According to DFT (r2SCAN), tetramanganese nitride (Pm$\bar{3}$m) (+2.4% biaxial strain parallel to (111)) has a net magnetic moment of 2.27 μB/atom. In experiments on unstrained Mn4N (Pm-3m), the saturation moment per atom is 0.2 μB.
According to DFT (PBEsol), K$_2$MgO$_2$ (Immm) has an elastic Debye temperature of 287.8 K.
At the PET-OMat-S (machine-learned potential) level, MgCdHgSe$_3$ (P3m1) shows a bulk modulus of 44 GPa.
According to DFT (PBE), RuNiSi$_4$ (P4/mmm) (+3% biaxial strain parallel to (110)) has a lattice constant a of 3.870 Å, a lattice constant c of 5.846 Å, a density of 5.174 g/cm³, a mean distance to the nearest neighbour of 2.395 Å, a shortest distance from Si to its first shell of neighbours of 2.379 Å and a longest distance from Si to its first shell of neighbours of 3.077 Å.
According to DFT (PBEsol), InVO$_3$ (R3c) (uniaxial strain ε = -3.6% along [0001]) has a net magnetic moment of 0.39 μB/atom.
At the MACE-MPA-0+D3(BJ) (machine-learned potential) level, ordered Cd$_{0.5}$Hg$_{0.5}$S (P3m1) (remark: without LO-TO splitting) shows a highest zone-center phonon frequency of 284 cm-1.
According to EAM (force field), Fe$_5$Co$_4$Ni (R$\bar{3}$m) has a lowest optical phonon at the zone centre (negative if imaginary) of 103.2 cm⁻¹.
At the DFT (PBE) level, ordered Mg$_{0.75}$Zn$_{0.25}$O (P3m1) (+1.5% biaxial strain parallel to (11$\bar{2}$0)) shows a calculated smallest direct gap of 2.002 eV.
At the DFT (PBEsol) level, Zr$_2$CoCu (Pm) shows a shortest distance from Co to its first shell of neighbours of 2.576 Å and a longest distance from Co to its first shell of neighbours of 2.748 Å.
At the r2SCAN+D3(BJ) level, InB$_5$N$_6$ (P$\bar{6}$2m) (remark: doubtful) shows a mean electron effective mass of 1.05 m_e.
At the SCAN level, InGaP2 (P3m1) shows a calculated smallest direct gap of 0.813 eV. Experimentally, InGaP2 (alloy, F-43m) has a band gap of 1.9 eV (295 K).
At the DFT (PBE) level, TaNb$_2$VO$_{10}$ (P$\bar{4}$) shows a hole mass (harmonic mean over directions) of 1.832 m_e.
According to MACE-MPA-0+D3(BJ) (machine-learned potential), lithium chloride (P6$_3$mc) has a lowest optical phonon at the zone centre (negative if imaginary) of 63.78 cm⁻¹.
According to DFT (r2SCAN), NaGe2 (P-3m1) (on the lattice of SrGe2) has a density of states within about 0.2 eV of the Fermi level of 0.429 states/eV per atom and a mean Fermi velocity of 5.075 10⁵ m/s.
At the DFT (PBE) level, CdZrN2 (R-3m) (on the lattice of SrZrN2) shows a lowest optical phonon at the zone centre (negative if imaginary) of -67.12 cm⁻¹.
According to DFT (r2SCAN), Nb$_2$CrSe$_4$ (C2/m) (uniaxial strain ε = +1% along [100]) (remark: doubtful) has a density of states within about 0.2 eV of the Fermi level of 0.773 states/eV per atom, an energy relative to the unstrained cell of 0.747 meV/atom and a uniaxial stress, positive in tension of 1.369 GPa.
At the DFT (PBEsol) level, hafnium monosilicide (Cmmm) shows a density of 10.13 g/cm³, a mean distance to the nearest neighbour of 2.718 Å, a lattice constant a of 3.857 Å, a lattice constant b of 4.586 Å, a lattice constant c of 3.830 Å and a mean distance from the Hf site to its 12 nearest neighbours of 2.900 Å. As measured, HfSi (FeB type, Pnma) has a density of 10.27 g/cm³.
At the HSE06+D4 level, CaZn$_3$O$_4$ (R3m) (uniaxial strain ε = -1.2% along [11$\bar{2}$0]) shows a calculated band gap of 2.66 eV.
At the PBE+D3(BJ) level, ordered MoS$_{1.5}$Se$_{0.5}$ (R3m) (-1% biaxial strain parallel to (0001)) shows a strain normal to the (0001) plane of 0.545 %.
At the DFT (r2SCAN) level, FeSi-type osmium monosilicide (P2$_1$3) (-1% biaxial strain parallel to (111)) shows an energy relative to the unstrained cell of 4.325 meV/atom and a mean in-plane stress, positive in tension of -5.178 GPa.
At the DFT (PBEsol) level, Hf$_3$Si$_3$N$_8$ (Imm2) shows a calculated band gap of 1.50 eV.
At the PET-OMat-S (machine-learned potential) level, ThAl$_4$C$_4$ (I4/m) shows a shear modulus (Hill average) of 94.35 GPa, a Young's modulus (Hill average) of 235.4 GPa, an elastic constant C11 of 296.4 GPa, an elastic constant C12 of 80.21 GPa, an elastic constant C13 of 72.00 GPa and an elastic constant C33 of 360.7 GPa.
At the optB88-vdW level, boron phosphide (P6$_3$/mmc) shows a bulk modulus of 74 GPa. When BP (zinc blende, F-43m) is measured, the bulk modulus is 173 GPa (elastic measurements).
According to DFT (PBE), CdZnGa$_4$O$_8$ (F$\bar{4}$3m) (+2.4% [110] uniaxial strain, lateral dimensions fixed) has a mean electron effective mass of 0.21 m_e.
At the PET-OMAD-S+D3(BJ) (machine-learned potential) level, MgCd$_2$ZnTe$_4$ (I$\bar{4}$) shows a volume of 31.1 Å³/atom.
According to GW (G0W0 from PBE), cubic LaAlO3 (Pm-3m) (-1.5% uniaxial strain along [110]) has a calculated smallest direct gap of 4.774 eV. When unstrained LaAlO3 (perovskite, R-3c) is measured, the band gap is 5.6 eV.
At the DFT (r2SCAN) level, Ba$_3$ZrHf$_2$O$_9$ (P$\bar{3}$m1) shows a bulk modulus of 168 GPa.
At the DFT (PBEsol) level, Sr$_2$MnNiO$_6$ (P4/mmm) shows a volume of 10.8 Å³/atom.
According to DFT (PBEsol), GaAlAsSb (R3m) has a formation energy of -0.18 eV/atom.
According to SevenNet-0 (machine-learned potential), MnFePtNi9 (P4mm) has a formation energy of -0.04 eV/atom.
At the SevenNet-l3i5 (machine-learned potential) level, hexagonal sodium antimonide (P6$_3$/mmc) (-2.4% biaxial strain parallel to (11$\bar{2}$0)) (remark: without LO-TO splitting) shows a highest zone-center phonon frequency of 201 cm-1.
At the PBE+D3(BJ) level, 2H-tungsten diselenide (pressure: 1.5 GPa) shows a lowest optical phonon at the zone centre (negative if imaginary) of 30.88 cm⁻¹ and a mean electronic relative permittivity of 13.53.